First-principles data

crystal	symmetry	system	experiment	method	remark	result
MnNiV2O7	C2	ε = -4.5% along [001], all other strain components zero	-	DFT (r2SCAN)	not the ground state; doubtful	energy relative to the unstrained cell 16.20 meV/atom
CoPt7	Fm-3m	(001) plane strained biaxially by -1%	-	HISS	doubtful	density of states within about 0.2 eV of the Fermi level 0.424 states/eV per atom; energy relative to the unstrained cell 3.210 meV/atom; mean in-plane stress, positive in tension -3.504 GPa
SnZrO3	P4mm	under uniaxial strain of +1% in the [110] direction	-	rSCAN	-	electron effective mass 0.34 m_e
RbGdS2	P63/mmc	-	-	DFT (PBEsol)	-	magnetic moment 1.75 μB/atom
Rh2I5Br	Cm	-	-	r2SCAN+rVV10	-	volume 31.6 Å³/atom
Sc2Pt9Ga	P4/mmm	-	-	BEEF-vdW	-	density of states within about 0.4 eV of the Fermi level 0.660 states/eV per atom
V2CrTe6	C2/m	-	-	MS-B86bl	-	density of states within about 0.2 eV of the Fermi level 0.492 states/eV per atom; spin polarisation near the Fermi level 47.91 %; largest spin moment on one atom 2.959 μB
RbCuCrTe2	I-4m2	-	-	DFT (r2SCAN)	-	magnetic moment 0.80 μB/atom
β-MoGe2	I4/mmm	-1.5% uniaxial strain along [100]	-	PET-OMat-S (machine-learned potential)	-	energy relative to the unstrained cell 2.541 meV/atom; uniaxial stress, positive in tension -3.573 GPa
Sn2Si5C4Ge3	R3m	P = 0.5 GPa	-	r2SCAN+rVV10	-	change in volume -0.918 %
In2TeS	Ima2	(001) plane strained biaxially by -1.2%	-	DFT (r2SCAN)	-	longest distance from In to its first shell of neighbours 4.248 Å; strain normal to the (001) plane 1.165 %
BaSrF2	R-3m	-	-	DFT (LDA)	-	formation energy -3.27 eV/atom
C28H14Cl2N4	P-1	(001) plane strained biaxially by +0.75%	-	r2SCAN+D3(BJ)	-	lattice constant a 7.261 Å; lattice constant b 8.053 Å; lattice constant c 9.739 Å; density 1.542 g/cm³; mean distance to the nearest neighbour 1.201 Å; shortest distance from N to its first shell of neighbours 1.170 Å
HfTa3Nb2Ru6	P4mm	-	-	SevenNet-l3i5 (machine-learned potential)	-	formation energy -0.34 eV/atom
Ti5Ge	P-62m	-	-	MACE-MPA-0 (machine-learned potential)	-	volume 16.4 Å³/atom
TaNi3AlGa	Pmm2	-	-	SG4	-	theoretical band gap 0.00 eV
YCoIn5	P4/mmm	-	-	TM	-	volume 21.4 Å³/atom
LaY4	I4/m	-	-	DFT (PBEsol)	-	bulk modulus 39 GPa
bismuth monotelluride (BiTe)	Fm-3m	(001) plane strained biaxially by +0.75%	-	hybrid DFT (HSE06)	-	density of states within about 0.2 eV of the Fermi level 0.753 states/eV per atom; mean Fermi velocity 12.64 10⁵ m/s
TiFe2Al	P4/mmm	(100) plane strained biaxially by -1.5%	-	PET-OMat-S (machine-learned potential)	-	lowest optical phonon at the zone centre (negative if imaginary) 197.1 cm⁻¹
NbPt2Se6	C2/m	-	-	rSCAN	-	theoretical band gap 0.00 eV
Ta2MoS4Se2	P-6m2	-	-	hybrid DFT (HSE06)	-	theoretical band gap 0.00 eV
ZrMn6Ge6	P6/mmm	120° spin structure	ZrMn6Ge6 (P6/mmm): volume = 14.27 Å³/atom (diffraction)	DFT (r2SCAN)	doubtful	volume 15.1 Å³/atom
Ga2ClBr5	Pm	-	-	r2SCANh	-	theoretical smallest direct gap 4.704 eV